First-principles data

- orthorhombic Pt5PdCo6 in Immm, No. 71, +0.8% (001) biaxial strain: PBEsol atomic volume 13.0 A^3/atom
- rhombohedral MgIn2HfO6 in R-3, No. 148, uniaxially strained by -1% along [1-100]: HSE06 atomic volume 12.3 A^3/atom
- rhombohedral VSnO2 in R-3m, No. 166: LDA atomic volume 13.1 A^3/atom
- BaSrBiSbO6 in F-43m: vdW-DF-cx atomic volume 15.9 A^3/atom
- L12-ordered Fe3Pt, +0.5% (111) biaxial strain: OFR2 atomic volume 12.6 A^3/atom; vs lab value: unstrained Fe3Pt (Pm-3m): volume = 12.97 Å³/atom (diffraction)
- AgAu3O4 in P1: r2SCAN atomic volume 15.7 A^3/atom
- monoclinic KRbCd2Sb2Cl12 in C2, No. 5: r2SCAN atomic volume 31.7 A^3/atom
- trigonal InGa2TeSe2 in P3m1, No. 156, +2% (0001) biaxial strain: HSE06+D3 atomic volume 29.3 A^3/atom
- ZrHf4Co in P4/mmm: r2SCAN atomic volume 20.1 A^3/atom
- trigonal WPt2SSe5 in P3m1, No. 156: rev-vdW-DF2 atomic volume 21.0 A^3/atom
- Zr5Ni4Al in P4/m, -0.8% uniaxial strain along [110]: PBEsol atomic volume 16.5 A^3/atom
- MoNi5Si6 in P4mm: PET-OMat-S (machine-learned potential) atomic volume 12.1 A^3/atom
- trigonal ordered Hf0.5Ti2.5C2 in P3m1, No. 156: PBEsol atomic volume 12.5 A^3/atom
- orthorhombic NbV5 in Cmmm, No. 65, -1% (001) biaxial strain: HSE06 atomic volume 13.8 A^3/atom
- rhombohedral IrO3 in R-3c, No. 167, +1% (11-20) biaxial strain: PBEsol atomic volume 10.8 A^3/atom
- monoclinic NiAgSn2 in P21/m, No. 11: PET-OMat-S (machine-learned potential) (remark: doubtful: it relaxed to a cell whose proportions differ from the given one's by over 8%) atomic volume 19.6 A^3/atom
- cubic LiSe2 in Pa-3, No. 205: PBEsol atomic volume 20.5 A^3/atom
- C2H6Cl2SO in P21: PBEsol+D3 atomic volume 11.9 A^3/atom
- trigonal Al2B2P3N in P3m1, No. 156: PET-OMAD-S (machine-learned potential) atomic volume 13.1 A^3/atom
- tetragonal Co4Rh5Zn in P4/mmm, No. 123, uniaxially strained by +2% along [100]: PET-OMat-S (machine-learned potential) atomic volume 13.0 A^3/atom
- tetragonal Ba5Hf4S13 in I4/mmm, No. 139: r2SCAN atomic volume 25.6 A^3/atom
- TaNbO5 in Pmc21: r2SCAN atomic volume 17.2 A^3/atom
- rhombohedral Hg4SSe2Te in R3m, No. 160, +1.5% (10-10) biaxial strain: PBEsol atomic volume 29.8 A^3/atom
- triclinic C4H5N3O2 in P1, No. 1, uniaxially strained by -1.5% along [100]: rVV10 atomic volume 9.3 A^3/atom; vs lab value: unstrained C4H5N3O2 (P1): volume = 9.69 Å³/atom (105 K, diffraction)
- tetragonal Mo4Al in I4/m, No. 87: HSE06 atomic volume 15.2 A^3/atom
- L21 AuAgZn2: PBEsol atomic volume 15.2 A^3/atom; vs lab value: volume = 15.60 Å³/atom (diffraction)
- monoclinic In2GaAs3 in C2/m, No. 12: SevenNet-0 (machine-learned potential) (remark: doubtful: this method may have relaxed the cell to another structure than the given one) atomic volume 23.4 A^3/atom
- monoclinic Ir4PtNi in Pm, No. 6: MACE-MPA-0 (machine-learned potential) atomic volume 14.1 A^3/atom
- orthorhombic Cd2Mg3S3Se2 in Imm2, No. 44, +0.8% (010) biaxial strain: PET-MAD-S 1.6+D3(BJ) (machine-learned potential) atomic volume 24.9 A^3/atom
- tetragonal BeLi2F4 in I-42m, No. 121: r2SCAN atomic volume 9.9 A^3/atom; vs lab value: BeLi2F4 (R-3): volume = 10.82 Å³/atom (diffraction)
- RuNi4Al5 in P4/mmm, +0.75% uniaxial strain along [001]: PBEsol atomic volume 12.1 A^3/atom
- orthorhombic LaGaO3 in Imma, No. 74: r2SCAN atomic volume 11.8 A^3/atom; vs lab value: LaGaO3 (Pnma): volume = 11.74 Å³/atom (diffraction)